DFT results

rhombohedral LuAgPF (space group R3m) | PBE+D3(BJ) (remark: without LO-TO splitting) | highest-frequency Γ mode without LO–TO splitting 301 cm⁻¹
Ga2SeTe2, atomically thin sheet | GGA-PBEsol | mean nearest-neighbour distance 2.714 Å | thickness d from the bottommost to the topmost atom 6.472 Å | unit cell dimension a 3.814 Å | average Ga-site bond length (6 nearest neighbors) 2.733 Å
orthorhombic Bi2CoAlO6 (space group Pmm2), (001) biaxial strain, ε = -2.4% | rev-vdW-DF2 (remark: not the ground state) | unit cell dimension a 3.593 Å | length of lattice vector b 7.204 Å | c-axis lattice parameter 4.810 Å | ρ 8.001 g/cm³ | mean nearest-neighbour distance 1.921 Å | minimum first-shell coordination distance d_min of Bi 2.266 Å
rhombohedral Fe4MnNi2 (space group R-3m) | AM05 | density of electronic states g(E) within roughly 0.2 eV on either side of the Fermi level 1.557 states/eV per atom | spin polarisation near the Fermi level -29.36 % | largest atomic spin magnetic moment 2.557 μB
ZrPtS4, atomically thin sheet, uniaxial strain εxx = +0.8%, x ∥ shortest lattice vector | revPBE | IP 5.96 eV
tetragonal Zr2GeSiO8 (space group I-4) | SevenNet-l3i5 (machine-learned potential) | average volume per atom 10.5 A^3/atom
tetragonal Ru2CoPd (space group P4/mmm) | PET-OMat-S (machine-learned potential) | GH 110.1 GPa | E_VRH 284.3 GPa | second-order elastic constant C11 383.4 GPa | second-order elastic constant C12 127.8 GPa | second-order elastic constant C13 177.7 GPa | second-order elastic constant C33 314.7 GPa
orthorhombic AsTaTe4 (space group Cmmm), under an applied pressure of 1 GPa | DFT-LDA | density of electronic states g(E) within roughly 0.2 eV on either side of the Fermi level 0.402 states/eV per atom
rhombohedral Mg5STe4 (space group R3m) | PET-OMat-S (machine-learned potential) | average volume per atom 32.1 A^3/atom
trigonal Ga2AlN3 (space group P3m1), (10-10) biaxial strain, ε = +1.2% | HSE06@PBE | calculated E_gap 3.22 eV; vs experimental value: Ga2AlN3 (alloy, P63mc): band gap = 4.09 eV (film, photoluminescence peak)
tetragonal ScAuGe (space group P4222) | WC (remark: doubtful: it includes the strain energy of another functional's geometry) | relative energy E_rel (reference: F-43m ordering) 417.1 meV/atom
tetragonal CoNiSi4 (space group P4/mmm), uniaxial [001] strain of +2%, laterally clamped | GFN1-xTB (tight binding) | lowest zone-center optical phonon frequency (negative if imaginary) -31.90 cm⁻¹
monoclinic Si5GeN8 (space group Pm), (001) biaxial strain, ε = -1.5% | r2SCAN meta-GGA | unit cell dimension a 7.545 Å | length of lattice vector b 2.890 Å | c-axis lattice parameter 7.721 Å | ρ 3.674 g/cm³ | mean nearest-neighbour distance 1.728 Å | minimum first-shell coordination distance d_min of Ge 1.790 Å
ScHfCu2 (space group Pm) | PW91 | density of electronic states g(E) within roughly 0.2 eV on either side of the Fermi level 0.723 states/eV per atom | average band velocity magnitude at EF 2.261 10⁵ m/s
trigonal SrZn2Sb2 (space group P-3m1), under an applied pressure of 2 GPa | PET-MAD-S 1.6 (machine-learned potential) | average volume per atom 26.1 A^3/atom; vs experimental value: SrZn2Sb2 (P-3m1) at ambient pressure: volume = 27.06 Å³/atom (diffraction)
tetragonal bismuth oxide bromide (space group P4/nmm), cell parameters taken from BiOCl | PBE+D3(BJ) | average electron effective mass 0.47 m0
beta-bismuth monoiodide | DFT-LDA | average volume per atom 38.2 A^3/atom; vs experimental value: volume = 39.78 Å³/atom (diffraction)
monoclinic Pd2TeSe3 (space group P21), -1% uniaxial strain parallel to [001] | PET-OMat-S (machine-learned potential) | average volume per atom 21.7 A^3/atom
orthorhombic Ti3NiSi4 (space group Pmc21), ε_biax = +1% in the (001) plane, all other strains zero | GGA-PBE | density of electronic states g(E) within roughly 0.4 eV on either side of the Fermi level 0.571 states/eV per atom | E_strained − E_unstrained 2.649 meV/atom | direction-averaged in-plane stress σip (positive for tension) 3.133 GPa
cubic thulium nitride (space group Fm-3m) | SCAN | calculated E_gap 0.00 eV
InGa3Te4 (space group P3m1), +0.8% biaxial strain in the (0001) plane | PET-OMAD-S+D3(BJ) (machine-learned potential) | E_strained − E_unstrained 0.853 meV/atom | direction-averaged in-plane stress σip (positive for tension) 0.604 GPa
monoclinic Mn2PI (space group Cm) | MACE-MPA-0 (machine-learned potential) (remark: doubtful) | Debye temperature from elastic wave velocities 203.9 K
rhombohedral C2Si5 (space group R3m) | PET-OMAD-S (machine-learned potential) | average volume per atom 14.6 A^3/atom
Nd2NiO4 (space group I4/mmm), +2% biaxial strain in the (110) plane | rigid-ion Morse (force field) | average volume per atom 14.6 A^3/atom; vs experimental value: unstrained Nd2NiO4 (I4/mmm): volume = 12.96 Å³/atom (diffraction)
Sn3SSe2 (space group I4/mmm) | GGA-PBE | average volume per atom 27.3 A^3/atom
trigonal In2Ga3AlN6 (space group P3m1) | SevenNet-0 (machine-learned potential) | second-order elastic constant C44 59.59 GPa | Voigt-Reuss-Hill Poisson ratio ν_VRH 0.310 | empirical-model Hv 10.67 GPa | longitudinal wave speed cL in a polycrystal 6.604 km/s | transverse elastic wave velocity in the polycrystal 3.466 km/s | Debye temperature from elastic wave velocities 491.7 K
hexagonal scandium mononitride (space group P63mc), cell parameters taken from InN | HSE06 hybrid DFT | calculated E_gap 3.94 eV; vs experimental value: unstrained ScN (Fm-3m): band gap = 0.9 eV
MgCd2ZnO4 (space group Cm) | GGA-PBEsol | ρ 5.621 g/cm³ | mean nearest-neighbour distance 2.021 Å | unit cell dimension a 12.69 Å | length of lattice vector b 3.394 Å | c-axis lattice parameter 5.849 Å | cell angle beta (conventional cell) 117.4 degrees
cubic SiSn (space group Fm-3m) | GGA-PBEsol | density of electronic states g(E) within roughly 0.2 eV on either side of the Fermi level 0.542 states/eV per atom | average band velocity magnitude at EF 12.83 10⁵ m/s
monoclinic hafnium trisulfide (space group P21/m), (001) biaxial strain, ε = +3% | DFT-LDA | E_strained − E_unstrained 15.89 meV/atom | direction-averaged in-plane stress σip (positive for tension) 4.431 GPa
orthorhombic indium oxyfluoride (space group Fddd) | GGA-PBE | formation energy -1.98 eV per atom
rhombohedral BiFeO3 (space group R3c), at 7.5 GPa | GGA-PBEsol | average volume per atom 11.4 A^3/atom; vs experimental value: BiFeO3 (R3c) at ambient pressure: volume = 12.48 Å³/atom (diffraction)